Calculated properties

compound, space group, case, theory, remark, result, experiment
C2HfSi, #156, +0.75% shear strain between [1-100] and [0001], HSE06@PBE, -, theoretical minimum vertical band gap 1.997 eV, -
Nb5Te4, #87, -, GGA-PBEsol, -, density of states N(E) averaged over approximately E_F ± 0.2 eV 0.599 states/eV per atom, -
Li2N2Sn, #164, +0.5% uniaxial strain along [0001], GGA-PBEsol, without LO-TO splitting, highest optical phonon frequency at Γ 573 cm^-1, -
AlInP2, #160, +1% biaxial strain in the (0001) plane, vdW-DF-cx, doubtful, average electron effective mass 0.38 mₑ, -
CoNiSi2, #4, on the lattice of RuNiSi2, r²SCAN, -, density of states N(E) averaged over approximately E_F ± 0.2 eV 0.441 states/eV per atom, -
CdSeSn2Te2, #156, -, GGA-PBEsol, -, lowest zone-center optical phonon frequency (negative if imaginary) 56.43 cm^-1, -
MoSe2, -, "sheet, -0.5% biaxial strain in its plane", revPBE, -, theoretical E_gap 1.4 eV, -
AlTiW, #42, -2.4% uniaxial strain along [010], GGA-PBEsol, -, maximum first-shell bond length around titanium 3.266 Å; average lateral strain 0.664 %, -
LaAgTi2O6, P4/mmm, -, SCAN, doubtful, orientationally averaged effective hole mass (harmonic average) 1.507 mₑ, -
silver selenide, #225, +2.4% biaxial strain in the (001) plane, GGA-PBE, -, ΔE vs. the undeformed cell 0.955 meV atom⁻¹; mean biaxial stress (tension positive) 0.449 GPa, -
chalcopyrite copper indium diselenide, #122, +0.75% biaxial strain in the (001) plane, r²SCAN, -, mean atomic volume 25 Å³/atom, unstrained CuInSe2 (I-42d): volume 24.26 Å³/atom (diffraction)
CNNbTi, #187, -, GGA-PBEsol, -, ΔH_f -1.0 eV/atom, -
Mo3Ta, #123, -, PET-MAD-S 1.6 (machine-learned potential), -, mean atomic volume 16 Å³/atom, -
Mn4O3S3, R32, -1.5% biaxial strain in the (0001) plane, r²SCAN, doubtful: the gap is so narrow that the bands may be crossed or inverted, theoretical minimum vertical band gap 0.254 eV, -
BiO3Ru, #161, +2% biaxial strain in the (0001) plane, GGA-PBEsol, -, ε_zz (z normal to the (0001) plane) -2.030 %, -
PtCd4, P4/nbm, -, GGA-PBEsol, -, mean atomic volume 21 Å³/atom, -
sulvanite-type copper niobium sulfide, -, -, GGA-PBEsol, -, average electron effective mass 1.20 mₑ, -
Hf2O10Zr3, #166, -, LDA, -, mean atomic volume 11 Å³/atom, -
face-centered cubic silver, -, -, GGA-PBEsol, -, mean atomic volume 17 Å³/atom, volume 17.06 Å³/atom (diffraction)
niobium digermanide, #139, started as MoSi2 type, GGA-PBE, -, ΔH_f -0.3 eV/atom, "NbGe2 (hexagonal, P6222): formation enthalpy -87.1 kJ/mol (298 K, derived from disproportionation temperature and thermodynamic data)"
GaInN2, #156, -, GFN1-xTB (tight binding), -, mean atomic volume 15 Å³/atom, -
MoSe4W, #187, -, PBE+D3(BJ), -, lowest zone-center optical phonon frequency (negative if imaginary) 28.48 cm^-1, -
Ba3Nb2O9Zr, #164, -, GGA-PBEsol, -, ΔH_f -3.1 eV/atom, -
Hf2NbO6, P-3m1, +0.75% uniaxial strain along [1-100], GGA-PBEsol, -, density of states N(E) averaged over approximately E_F ± 0.2 eV 0.687 states/eV per atom; ΔE vs. the undeformed cell 0.298 meV atom⁻¹; tension-positive uniaxial stress 1.375 GPa, -